tetragonal Ga1 Ni9 Sc2 [P4/mmm, tetragonal], +1.2% (001) biaxial strain | HSEsol | net spin moment 0.20 μB/atom
Ag2CoSiTe4 [I-42m] | GGA-PBEsol | net spin moment 0.23 μB/atom
MnCu5P [P4/mmm] | MGGAC | net spin moment 0.67 μB/atom
tetragonal Cu1 Mn2 Ni2 Pd1 [P4/mmm, tetragonal] | GGA-PBEsol | net spin moment 1.46 μB/atom
triclinic Ag6 Au2 Mn1 [P-1, triclinic], under uniaxial strain of -1% in the [100] direction | WC | net spin moment 0.47 μB/atom
RhCuF6 [Cm] | r²SCAN+rVV10 | net spin moment 0.25 μB/atom
monoclinic Co4 Cu5 Ni1 [Cm, monoclinic], -1.2% (100) biaxial strain | GGA-PBEsol | net spin moment 0.64 μB/atom
tetragonal Cr1 In1 Pt2 [P4/mmm, tetragonal], -1.2% (001) biaxial strain | r²SCANh | net spin moment 0.00 μB/atom
rhombohedral Bi1 Mn1 O1 [R-3m, rhombohedral] | r2SCAN meta-GGA | net spin moment 1.33 μB/atom
MnVSe3 [P21/m], +0.75% biaxial strain in the (001) plane | DFT-LDA | net spin moment 0.00 μB/atom
monoclinic Cu1 Mn1 Na1 Se2 [Cm, monoclinic], biaxially strained by +1.6% in the (001) plane, cell otherwise fixed | GGA-PBEsol | net spin moment 0.00 μB/atom
monoclinic O6 Ru1 Sr3 [C2/m, monoclinic] | GGA-PBEsol | net spin moment 0.20 μB/atom
rhombohedral Bi2 Li1 O6 Ru1 [R3, rhombohedral] | TASK (remark: not the ground state) | net spin moment 0.30 μB/atom
cubic Cr1 Fe3 [Pm-3n, cubic] | LAK | net spin moment 2.51 μB/atom
tetragonal Co1 Ge1 Mn2 [P4/mmm, tetragonal], +1.5% (001) biaxial strain | rVV10 | net spin moment 1.33 μB/atom [measured: unstrained Co1 Ge1 Mn2 (F-43m): saturation moment per atom = 0.7475 μB (polycrystal, 5 K, SQUID)]
tetragonal Co2 Hf1 Ir2 Pb2 Zr1 [P-4m2, tetragonal] | PBEsol+SOC | net spin moment 0.25 μB/atom